- rhombohedral Al4NPSb2 (R3m, rhombohedral): DFT (PBE) volume 22.7 Å³/atom
- rhombohedral Al3V3N8 (R-3m, rhombohedral): HSE06 hybrid DFT calculated band gap 1.18 eV
- tetragonal NaLaHf2O6 (P4/mmm, tetragonal): optB88-vdW mean electron effective mass 1.43 m_e
- orthorhombic Mg5Zn2Se7 (Immm, orthorhombic): DFT (PBEsol) formation energy -1.01 eV/atom
- monoclinic WTi3O8 (C2/m, monoclinic), +1.5% biaxial strain in the (010) plane: DFT-LDA net magnetic moment 0.00 μB/atom
- rhombohedral GaAlNAs (R3m, rhombohedral): rSCAN density of states within about 0.2 eV of the Fermi level 0.113 states/eV per atom
- orthorhombic MgZn2O3 (Cmc21, orthorhombic), +3% biaxial strain in the (001) plane, other dimensions held: DFT (PBE) (remark: doubtful) hole mass (harmonic mean over directions) 0.750 m_e
- InGaO3 (Cm): DFT (PBE) shortest distance from O to its first shell of neighbours 1.899 Å, longest distance from O to its first shell of neighbours 2.226 Å
- rhombohedral SnCdSeTe (R3m, rhombohedral): rVV10 lowest optical phonon at the zone centre (negative if imaginary) 46.06 cm⁻¹
- tetragonal ZrLiPb2 (P4/nmm, tetragonal): DFT (PBEsol) density 9.669 g/cm³, mean distance to the nearest neighbour 2.911 Å, lattice constant a 4.261 Å, lattice constant c 9.695 Å, mean distance from the Li site to its 12 nearest neighbours 3.019 Å
- CsTiICl2 (P4/mmm), -2.25% uniaxial strain along [100]: DFT (PBE) density of states within about 0.2 eV of the Fermi level 0.674 states/eV per atom, spin polarisation near the Fermi level 100 %, largest spin moment on one atom 1.444 μB
- trigonal SrNbSbS6 (P312, trigonal), +1.5% uniaxial strain along [0001]: MACE-MPA-0 (machine-learned potential) volume 26.3 Å³/atom
- monoclinic platinum diarsenide (C2/c, monoclinic), on the lattice of NiAs2: PET-OMat-S (machine-learned potential) (remark: without LO-TO splitting) highest zone-center phonon frequency 333 cm-1
- BiSbSeTe2, sheet, +1% biaxial strain in its plane: WC calculated band gap 0.63 eV
- monoclinic NaAgH2O2 (Pm, monoclinic): PBE+D4 (remark: doubtful: it includes the strain energy of another functional's geometry) formation energy -0.86 eV/atom
- rhombohedral Mg3ZnO4 (R-3m, rhombohedral): WC calculated smallest direct gap 3.288 eV
- monoclinic Co2Nb2O7 (C2/c, monoclinic): PBE+U net magnetic moment 0.00 μB/atom
- tetragonal Mn2PdZn (P4/mmm, tetragonal): DFT (PBE) (remark: not the ground state) density of states within about 0.2 eV of the Fermi level 0.600 states/eV per atom, mean Fermi velocity 4.658 10⁵ m/s, spin polarisation near the Fermi level -37.12 %, largest spin moment on one atom 3.580 μB
- monoclinic Rh2AgCu3 (Pm, monoclinic): MACE-MPA-0 (machine-learned potential) shear modulus (Hill average) 55.32 GPa, Young's modulus (Hill average) 147.6 GPa, Poisson's ratio (Hill average) 0.334, longitudinal speed of sound in a polycrystal 4.690 km/s, transverse speed of sound in a polycrystal 2.343 km/s, elastic Debye temperature 325.9 K
- trigonal Bi2TeSe (P3m1, trigonal): GFN1-xTB (tight binding) elastic constant C44 24.47 GPa
- trigonal AlGaN2 (P3m1, trigonal): MACE-MPA-0 (machine-learned potential) volume 11.2 Å³/atom
- trigonal BaSrMg4As4 (P-3m1, trigonal): PET-MAD-S 1.6 (machine-learned potential) bulk modulus 47 GPa
- SiO2 (P6222), -3% biaxial strain in the (0001) plane, other dimensions held: PET-OMat-S+D3(BJ) (machine-learned potential) energy relative to the unstrained cell 21.73 meV/atom, mean in-plane stress, positive in tension -8.670 GPa
- triclinic Hf2SnSiO8 (P-1, triclinic), -0.5% biaxial strain in the (010) plane: DFT (PBEsol) lattice constant a 4.668 Å, lattice constant b 5.524 Å, lattice constant c 5.514 Å, density 7.938 g/cm³, mean distance to the nearest neighbour 1.903 Å, shortest distance from O to its first shell of neighbours 1.801 Å
- tetragonal Ba2ZrPbO6 (P4/mmm, tetragonal): DFT (PBE) elastic constant C33 237.1 GPa, elastic constant C44 70.00 GPa
- cubic barium bismuth oxide (Fm-3m, cubic): SevenNet-l3i5 (machine-learned potential) energy relative to the C2/m structure 19.37 meV/atom
- monoclinic BaPbTi2O6 (Cm, monoclinic): r2SCAN meta-GGA volume 12.8 Å³/atom
- orthorhombic KScTi2O6 (Pmm2, orthorhombic): r2SCAN meta-GGA hole mass (harmonic mean over directions) 2.167 m_e
- tetragonal La2Rh2In (P4/mbm, tetragonal): r2SCAN meta-GGA volume 23.4 Å³/atom
- hexagonal La3AgGeS7 (P63, hexagonal): DFT (PBE) volume 23.4 Å³/atom
- La4Rh3 (I-43d), +1.5% biaxial strain in the (110) plane: revPBE density of states within about 0.4 eV of the Fermi level 0.585 states/eV per atom
- cubic CaZrO3 (Pm-3m), at 1.5 GPa: DFT (PBEsol) lattice constant a 4.083 Å, density 4.373 g/cm³, mean distance to the nearest neighbour 2.211 Å, shortest distance from Ca to its first shell of neighbours 2.887 Å, longest distance from Ca to its first shell of neighbours 2.887 Å, change in volume -0.878 %; vs lab value: CaZrO3 (Pm-3m) at ambient pressure: a = 4.02 Å (diffraction); CaZrO3 (perovskite type, Pnma) at ambient pressure: density 4.621 g/cm³ (X-ray cell volume)